formula & space group & case & functional & remark & result & lab value \\
\hline
Ti$_5$CN$_4$ & R-3m & -3% biaxial strain in the (11-20) plane & PBEsol & - & DOS within ~0.2 eV of E$_F$ 0.355 states/eV per atom; strain energy per atom 34.44 meV/atom; avg. in-plane stress (+ = tension) -20.29 GPa & - \\
GdAg$_3$B & Pm-3m & on the lattice of GdRh3B & PBEsol & - & average nearest-neighbor distance 2.254 angstrom; mean distance d$_{avg}$ of the 2 nearest atoms from the Ag site 2.082 angstrom & - \\
Ba$_4$Zr$_3$SnO$_{12}$ & P4/mmm & -2% biaxial strain in the (001) plane & r2SCAN & - & lowest q = 0 optical phonon frequency ν$_{opt}$ (minus sign if imaginary) 67.09 cm^-1 & - \\
ZrVN2 & P-6m2 & - & PBE & - & in-plane ρλ product 12.54 10⁻¹⁶ Ω m²; ρλ along the c-axis 13.21 10⁻¹⁶ Ω m²; ν (Hill average) 0.287; longitudinal wave velocity of the polycrystalline aggregate 8.024 km s⁻¹; polycrystalline shear wave velocity 4.384 km s⁻¹; θ$_D$ from elastic constants 667.6 K & - \\
potassium niobate & Amm2 & +2% uniaxial strain along [100] & PBE & - & strain energy per atom 4.216 meV/atom; σ (uniaxial, tension positive) 5.116 GPa & - \\
CdHgZnSe$_3$ & Imm2 & - & PBEsol & - & cell volume per atom 26.4 Å³ per atom & - \\
CoRhAl$_2$ & P4/mmm & - & PBEsol & - & in-plane ρλ product 17.94 10⁻¹⁶ Ω m²; ρλ along the c-axis 16.08 10⁻¹⁶ Ω m² & - \\
MgCd$_5$Se$_3$Te$_3$ & P3m1 & - & PBEsol & - & lattice parameter a 4.434 angstrom; c 21.71 angstrom; D$_{calc}$ 5.418 g cm⁻³; average nearest-neighbor distance 2.676 angstrom & - \\
InGa7P5As3 & Cm & +1% uniaxial strain along [010] & MACE-MPA-0 (machine-learned potential) & - & cell volume per atom 22.7 Å³ per atom & - \\
wurtzite cadmium selenide & - & - & r2SCAN+D3(BJ) & - & second-order elastic constant C$_{33}$ 84.72 GPa; second-order elastic constant C$_{44}$ 12.47 GPa; ν (Hill average) 0.377; longitudinal wave velocity of the polycrystalline aggregate 3.624 km s⁻¹; polycrystalline shear wave velocity 1.610 km s⁻¹; θ$_D$ from elastic constants 177.0 K & C33 = 84.51 GPa (single crystal, 298 K), C44 = 13.15 GPa (single crystal, 300 K), Poisson's ratio = 0.38 (polycrystal, 295 K, from pulse-echo speeds of sound), longitudinal speed of sound = 3.86 km/s (300 K), transverse speed of sound = 1.622 km/s (polycrystal, 295 K, ultrasonic pulse-echo), Debye temperature = 182 K \\
zirconium tribromide & P6$_3$/mcm & - & r2SCAN+D3(BJ) & - & lattice parameter a 6.770 angstrom; c 6.204 angstrom; D$_{calc}$ 4.463 g cm⁻³; average nearest-neighbor distance 2.695 angstrom; shortest Zr nearest-neighbour distance 2.695 angstrom; longest Zr bond length in the first coordination shell 2.695 angstrom & a = 6.75, c = 6.32 Å (β-TiCl3 type, X-ray diffraction), density = 4.52 g/cm³ (hexagonal) \\
D022 VPd$_3$ & I4/mmm & - & revTPSS & not the ground state & DOS within ~0.2 eV of E$_F$ 0.785 states/eV per atom; average Fermi velocity 3.093 10⁵ m/s; spin polarization P close to the Fermi level 29.38 %; maximum spin magnetic moment on a single atom 0.519 Bohr magnetons & - \\
Fe$_5$Ni$_3$ & C222 & -1% biaxial strain in the (001) plane & PBEsol & - & DOS within ~0.2 eV of E$_F$ 0.955 states/eV per atom; spin polarization P close to the Fermi level -36.87 %; maximum spin magnetic moment on a single atom 2.517 Bohr magnetons; strain energy per atom 2.950 meV/atom; avg. in-plane stress (+ = tension) -3.845 GPa & - \\
HfNiGe$_2$Si$_2$ & F222 & - & SevenNet-0 (machine-learned potential) & - & formation enthalpy -0.17 eV atom⁻¹ & - \\
W2SeTe3 & Imm2 & Imm2 order with 29% unlike pairs & LDA & - & cell volume per atom 23.2 Å³ per atom & - \\
Ba$_3$ZnP$_2$Te & P4/mmm & - & MACE-MPA-0 (machine-learned potential) & without LO-TO splitting & highest phonon wavenumber at q = 0 (without LO–TO splitting) 407 cm^-1 & - \\
Y$_2$CoC$_4$ & Ibam & - & PBE & - & lattice parameter a 7.442 angstrom; b lattice parameter 9.656 angstrom; c 5.054 angstrom & - \\
BiSbS$_3$ & - & two-dimensional (2D) nanosheet & HSE06 & doubtful & VBM depth below vacuum 6.64 eV & - \\
chalcopyrite CuInS2 & I-42d & +0.75% uniaxial strain along [110] & PBEsol & - & strain energy per atom 0.203 meV/atom; σ (uniaxial, tension positive) 0.534 GPa & - \\
NaLaSn$_2$O$_6$ & I-42m & - & rev-vdW-DF2 & doubtful & harmonic mean of the directional hole effective masses 1.563 m₀ & - \\
IrCuSbAs & P3m1 & - & PET-OMat-S (machine-learned potential) & - & second-order elastic constant C$_{11}$ 128.2 GPa; second-order elastic constant C$_{12}$ 86.59 GPa; second-order elastic constant C$_{13}$ 69.06 GPa; second-order elastic constant C$_{33}$ 165.1 GPa; second-order elastic constant C$_{44}$ 1.04 GPa & - \\
indium(I) chloride & Cmcm & +2.4% uniaxial strain along [010] & PBEsol & doubtful & static dielectric constant ε$_0$ 47.3 & - \\
Sb6SSe4Te4 & - & sheet & WC & doubtful: it includes the strain energy of another functional's geometry & formation enthalpy -0.18 eV atom⁻¹ & - \\
CsPbClI$_2$ & Pmmm & at 1 GPa & PBE & - & electron effective mass 0.80 m₀ & - \\
InGaAlP3 & Cm & - & MACE-MPA-0 (machine-learned potential) & - & modulus of rigidity (Hill average) 39.79 GPa; Hill-averaged Young's modulus 102.9 GPa; ν (Hill average) 0.293; Vickers hardness predicted by an empirical model 6.008 GPa; longitudinal wave velocity of the polycrystalline aggregate 6.051 km s⁻¹; polycrystalline shear wave velocity 3.272 km s⁻¹ & - \\
HfWO$_4$ & Pmmm & - & PBEsol & - & D$_{calc}$ 9.987 g cm⁻³; average nearest-neighbor distance 2.022 angstrom; lattice parameter a 3.027 angstrom; b lattice parameter 6.836 angstrom; c 6.851 angstrom; mean distance d$_{avg}$ of the 6 nearest atoms from the W site 2.041 angstrom & - \\
CsKCdSe$_2$ & P-4m2 & on the lattice of CsKMgSe2 & MACE-MPA-0 (machine-learned potential) & - & modulus of rigidity (Hill average) 8.72 GPa; Hill-averaged Young's modulus 23.51 GPa; second-order elastic constant C$_{11}$ 36.67 GPa; second-order elastic constant C$_{12}$ 17.54 GPa; second-order elastic constant C$_{13}$ 19.29 GPa; second-order elastic constant C$_{33}$ 48.54 GPa & - \\
In$_2$Al$_2$P$_3$As & Pm & - & PET-OMat-S (machine-learned potential) & - & cell volume per atom 24.2 Å³ per atom & - \\
SnGeN2 & Ima2 & +3% biaxial strain in the (010) plane & PET-OMat-S (machine-learned potential) & - & cell volume per atom 15.0 Å³ per atom & - \\
AgLiNb$_2$O$_6$ & R3 & on the lattice of NaLiNb2O6 & WC & - & electron effective mass 1.27 m₀ & - \\
AuIn$_2$Sn$_2$ & C2/c & - & PET-OMat-S (machine-learned potential) & without LO-TO splitting & highest phonon wavenumber at q = 0 (without LO–TO splitting) 131 cm^-1 & - \\
Ti2CO & P-6m2 & - & SevenNet-0 (machine-learned potential) & - & modulus of rigidity (Hill average) 110.4 GPa; Hill-averaged Young's modulus 283.9 GPa; second-order elastic constant C$_{11}$ 385.0 GPa; second-order elastic constant C$_{12}$ 154.7 GPa; second-order elastic constant C$_{13}$ 116.8 GPa; second-order elastic constant C$_{33}$ 440.4 GPa & - \\